Computed values

Q: What does SevenNet-0 (machine-learned potential) give for Sr4ZnIn (space group P4/mmm, No. 123)?
A: The isotropic shear modulus μ (Hill approximation) is 7.11 GPa, the E_VRH is 18.59 GPa, the elastic modulus C11 is 32.22 GPa, the elastic modulus C12 is 8.83 GPa, the elastic modulus C13 is 9.43 GPa and the elastic modulus C33 is 25.53 GPa.

Task: estimate the MACE-MPA-0 (machine-learned potential) result for TiNiCo2Al10 (space group I4/mmm).
Answer: enthalpy of formation -0.36 eV per atom

Task: estimate the HSE06 result for Pd incorporated on the Li sublattice in RbLiCdS2 (space group I-4m2, No. 119) (1-in-5 replacement).
Answer: calculated widest DOS gap near the Fermi level EF 1.455 eV, calculated HOMO-LUMO energy gap ΔEHL 1.257 eV, cell spin magnetic moment 1 μ_B and maximum site-projected spin moment 0.573 μ_B

Q: What does r²SCAN give for neutral C at an interstitial site in V2MoFe (space group P4/mmm, No. 123) (32-atom supercell) (remark: doubtful: the average over energy may be far from the value at the Fermi level itself, and can even change the other way)?
A: The mean density of states in a window of roughly ±0.4 eV centred on EF is 0.626 states/eV per atom.

Task: estimate the optB88-vdW result for neutral H at an interstitial site in BaRh2B2 (space group I4/mmm, No. 139) (25-atom supercell).
Answer: mean density of states in a window of roughly ±0.4 eV centred on EF 0.292 states/eV per atom

Task: estimate the PBEsol result for Ga incorporated on the Zn sublattice (site 1 of 2) in MgZnO2 (space group Pmma, No. 51) (1-in-8 replacement).
Answer: ΔE_sub 1.17 eV

Q: What does r²SCAN give for Pb incorporated on the In sublattice in TaNbIn (space group I4mm, No. 107) (1-in-9 replacement)?
A: The lattice parameter a is 3.504 Å, the unit-cell edge length c is 9.435 Å, the average of the 10 shortest interatomic distances from the doping site is 3.015 Å and the ΔV_atom/V_atom is 0.373 %.

Q: What does rev-vdW-DF2 give for SrAu3Si2(1 0 0) (space group C2/m, No. 12) (21.9 Å slab) (remark: doubtful: it includes the strain energy of another functional's geometry)?
A: The surface formation energy is 1.00 J/m².

Q: What does rev-vdW-DF2 give for MgNi3F8 (space group R-3m, No. 166)?
A: The total magnetic moment per atom is 0.50 μB/atom.

Task: estimate the r²SCAN result for neutral C at an interstitial site in Cu7Zn (space group Fm-3m, No. 225) (32-atom supercell, Cu-rich conditions).
Answer: ΔEf 2.62 eV

Task: estimate the r²SCAN result for Y3ZrO (space group Pm-3m, No. 221).
Answer: mean density of states in a window of roughly ±0.4 eV centred on EF 1.140 states/eV per atom

Task: estimate the BEEF-vdW result for Mg2Zn3Ga4(1 1 0) (space group Fmmm, No. 69) (4.4 Å slab) (remark: doubtful: the cells may differ in a second way, such as a distortion that only some of them made, so their differences needn't come from the stated change).
Answer: mean density of states in a window of roughly ±0.2 eV centred on EF 0.288 states/eV per atom

Task: estimate the HSE06 result for MgRh3In2 (space group P4/mmm, No. 123).
Answer: calculated E_gap 0.00 eV

Task: estimate the HSE06 result for NaAgF2(1 0 0) (space group C2/m, No. 12) (5.4 Å slab).
Answer: calculated E_gap 3.84 eV

Q: What does HSE06 give for Y substituting for La (site 2 of 2) in La6P5S (space group C2/m) (1 in 18)?
A: The mean density of states in a window of roughly ±0.4 eV centred on EF is 0.166 states/eV per atom.

Task: estimate the PBEsol result for MnCu3Al4 (space group P4/mmm, No. 123).
Answer: transverse acoustic velocity vT in polycrystalline form 3.318 km s⁻¹ and Debye temperature (elastic) 473.2 K

Task: estimate the r²SCAN result for TiSiC2 (space group P-4m2).
Answer: lattice parameter a 3.182 Å, unit-cell edge length c 9.257 Å, volumetric mass density 3.542 g/cm³, average distance from each atom to its closest neighbor 1.946 Å and minimum atomic pair distance r_min 1.902 Å

Q: What does HSE06 give for TaV5Ni2 (space group P-4m2, No. 115)?
A: The calculated E_gap is 0.00 eV.

Q: What does PBEsol give for CdMg3Zn2O6 (space group Cm)?
A: The enthalpy of formation is -2.01 eV per atom.

Q: What does MS0 give for Se incorporated on the S sublattice in ε-In2S3 (1-in-24 replacement) (remark: doubtful: it includes the strain energy of another functional's geometry)?
A: The ΔE_sub is 0.25 eV.

Q: What does PBEsol give for the (0001) surface of D024 ZrPt3 (space group P63/mmc) (20.8 Å film)?
A: The mean density of states in a window of roughly ±0.2 eV centred on EF is 0.329 states/eV per atom.

Q: What does HISS give for MgLaPd2 (space group R-3m, No. 166)?
A: The mean density of states in a window of roughly ±0.2 eV centred on EF is 0.367 states/eV per atom and the average electron speed at the Fermi level is 6.552 10⁵ m/s.

Q: What does r²SCAN+D3(BJ)-ATM give for Ag14GaSn (space group Amm2)?
A: The mean density of states in a window of roughly ±0.4 eV centred on EF is 0.271 states/eV per atom.

Task: estimate the BLYP result for Mg8Pt2Bi3(1 1 0) (space group Cmmm, No. 65) (15.3 Å slab).
Answer: calculated E_gap 0.00 eV

Q: What does PET-MAD-S 1.6 (machine-learned potential) give for La2AgSi(0 1 0) (space group P21/m, No. 11) (4.4 Å slab)?
A: The surface formation energy is 0.88 J/m².

Task: estimate the HSE06 result for C substituting for O (site 1 of 4) in Ba2ZnO3 (space group C2/c) (1 in 12).
Answer: ΔE_sub 7.27 eV

Q: What does r²SCAN give for a neutral In vacancy (site 1 of 5) in Ba2AgIn7 (space group P-4m2) (30-atom cell)?
A: The average nearest-neighbor outward relaxation at the defect site is -0.459 Å and the largest displacement of a host atom is 0.481 Å.

Q: What does PET-OMat-S (machine-learned potential) give for alpha-NaHg?
A: The volume is 26.6 Å^3/atom.
As measured, it has a volume of 25.26 Å³/atom (diffraction).

Q: What does HSE06+D3(BJ) give for Ge substituting for Nb (site 1 of 2) in NbSe2 (space group P63/mmc) (1 in 12) (remark: doubtful: it includes the strain energy of another functional's geometry)?
A: The ΔE_sub is 3.24 eV.

Task: estimate the r²SCAN result for TaPd3(1 0 0) (space group Pmmn, No. 59) (9.1 Å slab).
Answer: surface formation energy 1.94 J/m²

Q: What does PBEsol give for a neutral In-site vacancy (site 2 of 4) in In9SnBi2 (space group P4/mmm, No. 123) (24-atom supercell)?
A: The mean density of states in a window of roughly ±0.4 eV centred on EF is 0.522 states/eV per atom.

Q: What does r²SCAN give for Ti2VFe (space group P4/mmm, No. 123)?
A: The volume is 13.9 Å^3/atom.